DFT results

[GW (G₀W₀@PBEsol)] Cu6F8Sr in R-3, +2.25% biaxial strain in the (0001) plane: calculated band gap = 1.36 eV
[DFT (r2SCAN)] BaHgKSb in F-43m: onset of strong absorption (10 per μm) = 1.382 eV, reflectance at 589 nm = 52.40 %, refractive index at 589 nm = 4.081
[MACE-MPA-0 (machine-learned potential)] IrLa2O5 in I4/m (remark: without LO-TO splitting): top optical phonon = 622 cm⁻¹
[BEEF-vdW] HgN3NaO6 in R3: volume = 16.2 Å³ per atom
[PBEsol+DMFT] Fe3B2 in P4/mbm: calculated band gap = 0.00 eV
[revTPSS] calcium stannate in I4/mcm (remark: doubtful: it includes the strain energy of another functional's geometry): energy of formation = -2.32 eV per atom
[DFT (PBEsol)] aluminum niobate in P21212: bulk modulus = 212 GPa
[SG4] B2AsSb in R3m: calculated band gap = 0.47 eV
[DFT (PBEsol)] AlNi4Zr5 in P4/m, +0.8% uniaxial strain along [110]: volume = 16.6 Å³ per atom
[DFT-LDA] niobium in Cccm: volume = 17.4 Å³ per atom [measured: Nb (Im-3m): volume 17.98 Å³/atom (diffraction)]
[hybrid DFT (HSE06)] Hf2ZrNi4Sb4 in I-42m: calculated smallest direct gap = 1.244 eV
[PET-OMat-S (machine-learned potential)] UHg2 in P6/mmm: energy of formation = 0.11 eV per atom [measured: formation enthalpy -3.9 kcal/mol]
[PBE0-1/3] Ag2MnO6Se in R3, on the lattice of Ag2MnTeO6: calculated band gap = 3.27 eV
[SOGGA] GaHSiSr in P3m1: volume = 17.8 Å³ per atom [measured: volume 19.00 Å³/atom (diffraction)]
[r²SCAN+rVV10] F34Fe7Sn7 in C2/m (remark: not the ground state): energy of formation = -2.51 eV per atom
[DFT (r2SCAN)] Al16CuRhRu6 in C2/m, +1% biaxial strain in the (001) plane: lattice constant a = 10.00 Å, lattice constant b = 8.493 Å, lattice constant c = 8.840 Å, density = 5.990 g/cm³, mean distance to the nearest neighbour = 2.574 Å, shortest distance from Cu to its first shell of neighbours = 2.569 Å